Calculated properties

rhombohedral Co$_3$Pd$_2$Ni$_2$ [R3m] by EAM (force field) (remark: without LO-TO splitting) => highest Γ-point phonon frequency 299 1/cm
Al3Sn [Pm-3n], on the lattice of Zr3Sn by MACE-MPA-0 (machine-learned potential) (remark: without LO-TO splitting) => highest Γ-point phonon frequency 252 1/cm
monoclinic InScO$_3$ [C2/m], P = 5 GPa by DFT-PBEsol (remark: without LO-TO splitting) => highest Γ-point phonon frequency 678 1/cm
cubic PbGe [F$\bar{4}$3m] by revTPSS (remark: without LO-TO splitting) => highest Γ-point phonon frequency 179 1/cm
orthorhombic Al$_3$As$_2$Sb [Imm2] by DFT-PBEsol (remark: without LO-TO splitting) => highest Γ-point phonon frequency 350 1/cm
orthorhombic Hf$_3$Si$_3$N$_8$ [Imm2] by DFT-PBE (remark: without LO-TO splitting) => highest Γ-point phonon frequency 908 1/cm
LiCdF3 [Pm-3m] by DFT-PBE (remark: without LO-TO splitting) => highest Γ-point phonon frequency 445 1/cm
trigonal ordered Hf$_{0.5}$Ti$_{0.5}$S$_2$ [P$\bar{3}$m1], +2% biaxial strain in (0001), no Poisson relaxation by r²SCAN+D3(BJ) (remark: without LO-TO splitting) => highest Γ-point phonon frequency 348 1/cm
rock-salt SrTe by DFT-PBEsol (remark: without LO-TO splitting) => highest Γ-point phonon frequency 123 1/cm
orthorhombic ordered W$_{0.5}$Mo$_{0.5}$ [Cmmm], -3.6% biaxial strain in (001), no Poisson relaxation by DFT-PBE (remark: without LO-TO splitting) => highest Γ-point phonon frequency 273 1/cm
α-quartz GeO$_2$, ε_[1$\bar{1}$00] = +1.5%, uniaxial by DFT-PBEsol (remark: without LO-TO splitting) => highest Γ-point phonon frequency 904 1/cm; vs experimental value: unstrained GeO2 (P3121): highest zone-centre phonon 960 cm⁻¹ (Raman)
antiperovskite Ca3SnO [Pm-3m] by DFT (LDA) (remark: without LO-TO splitting) => highest Γ-point phonon frequency 325 1/cm
NbRe2 [P-3m1] by DFT-PBEsol (remark: without LO-TO splitting) => highest Γ-point phonon frequency 222 1/cm
tetragonal ordered InP$_{0.5}$As$_{0.5}$ [P$\bar{4}$m2], ε_[001] = +1%, uniaxial by DFT-PBEsol (remark: without LO-TO splitting) => highest Γ-point phonon frequency 294 1/cm
hexagonal Al$_3$Ta$_3$As$_8$ [P$\bar{6}$] by PET-OMat-S (machine-learned potential) (remark: without LO-TO splitting) => highest Γ-point phonon frequency 352 1/cm
demicheleite-(Cl) (BiSCl), +3% biaxial strain in (001), no Poisson relaxation by PBE+D3(BJ) (remark: without LO-TO splitting) => highest Γ-point phonon frequency 288 1/cm